DFT results

Within TPSS, ordered HgS0.5Te0.5 (R3m) is found to have an electronic density of states near the Fermi level (within about 0.2 eV) of 0.057 states/eV per atom. NiCrO4 (Cmcm) (+1.6% (001) biaxial strain) was studied in DFT-PBE, where its magnetic moment per atom equals 0.33 μB/atom. HfGeTi2O8 (Pmm2) was studied in DFT-PBE (remark: doubtful: it includes the strain energy of another functional's geometry), where its E_form equals -2.66 eV/atom. Within PET-MAD-S 1.6 (machine-learned potential), B1 AlN (pressurized to 3 GPa) is found to have a H − HWZ of 117.1 meV per atom. Experiment gives unstrained CsO (Immm) a volume of 26.11 Å³/atom (diffraction). CsO (Immm) (uniaxial strain ε = +2% along [001]) was studied in PET-OMat-S (machine-learned potential), where its average volume per atom equals 27.8 A^3/atom. Within DFT-PBEsol, HfSnSi2O8 (I-4m2) is found to have an E_form of -2.76 eV/atom. MgCdZnTe3 (P3m1) was studied in DFT-PBEsol, where its volumetric mass density equals 5.084 g/cc, its ⟨dNN⟩ equals 2.717 Å, its unit-cell parameter a equals 4.470 Å, its cell parameter along the c axis equals 11.04 Å and its average distance from the Te site to its 4 nearest neighbors equals 2.747 Å. GeCSe4 (C2/m) was studied in DFT-PBEsol, where its distance from selenium to the furthest atom in its first coordination sphere equals 2.607 Å. rhombohedral LaAlO3 (R-3c) (+2.25% uniaxial strain along [11-20], other dimensions held) was studied in DFT-PBEsol, where its minimum optical phonon frequency ω_min at the Γ point (imaginary modes negative) equals 45.22 cm^-1. AlB5N6 (P-62m) was studied in rVV10 (remark: doubtful), where its cell parameter along the c axis equals 6.556 Å. ordered Ga0.5Al0.5N (P3m1) (+1.5% (11-20) biaxial strain) was studied in DFT (LDA), where its CBM effective mass equals 0.24 mₑ. Within PBE+D3, Ag3PO3 (R3c) is found to have a theoretical band-gap energy of 1.31 eV. Zn3S2Se (P3m1) (ε_biax = +2% in the (0001) plane, all other strains zero) was studied in WC, where its theoretical band-gap energy equals 1.58 eV. Within spline MEAM (force field), R8 Si (+1% (0001) biaxial strain) (remark: doubtful: this method may have relaxed the cell to another structure than the given one) is found to have an energy difference ΔE with respect to the unstrained lattice of 3.934 meV per atom and an average in-plane stress (σxx + σyy)/2 (tensile > 0) of 3.097 GPa. Within DFT-PBEsol, In2Al2PBi3 (Pmm2) (in the unit cell of In2Al2PSb3) is found to have a ⟨dNN⟩ of 2.563 Å and an average distance from the Bi site to its 4 nearest neighbors of 2.751 Å. K2FeC2O6 (Fdd2) was studied in DFT-r2SCAN, where its magnetic moment per atom equals 0.00 μB/atom.